DFT results

## InAu2Sb3 [Imm2]
DFT (PBEsol) results
V/N: 27 Å³/atom

## monoclinic ZrO2 [P21/c], +3% shear strain between [010] and [100]
LAK results
calculated energy band gap: 4.3 eV
observed: unstrained ZrO2 (P21/c): band gap = 5.5 eV

## C10H4Cl4N2O2 [C2/c], at 6 GPa
TASK results
calculated minimum direct energy gap: 2.988 eV

## C5N4 [No. 161], under biaxial strain of +3% in the (11-20) plane, other dimensions fixed
rev-vdW-DF2 results
photon energy at which the absorption coefficient reaches 10 μm⁻¹: 6.001 eV
R at 589 nm: 7.830 %
real refractive index (589 nm): 1.777
extinction coefficient at 589 nm: 0.000
real refractive index (193 nm): 3.180
extinction coefficient at 193 nm: 0.684

## Mg2LaSi2 [No. 164]
r2SCAN meta-GGA results
formation energy: -0.4 eV atom⁻¹

## NiS2 [P63mc], -1.2% uniaxial strain along [11-20]
DFT-LDA results
N(E) within ~0.2 eV of EF: 0.372 states/eV per atom

## AuUC2 [No. 129]
MACE-MPA-0 (machine-learned potential) results
V/N: 14 Å³/atom

## Na2Ge2Se5 [No. 14]
DFT (PBEsol) results
V/N: 28 Å³/atom
observed: Na2Ge2Se5 (Pna21): volume = 26.54 Å³/atom (293 K, diffraction)